Calculated properties

sphalerite-type CdTe(110), 4.5 Å thick layer | hybrid DFT (HSE06) | ionization energy 5.8 eV; vs experimental value: ionisation energy 5.78 eV ((110) face)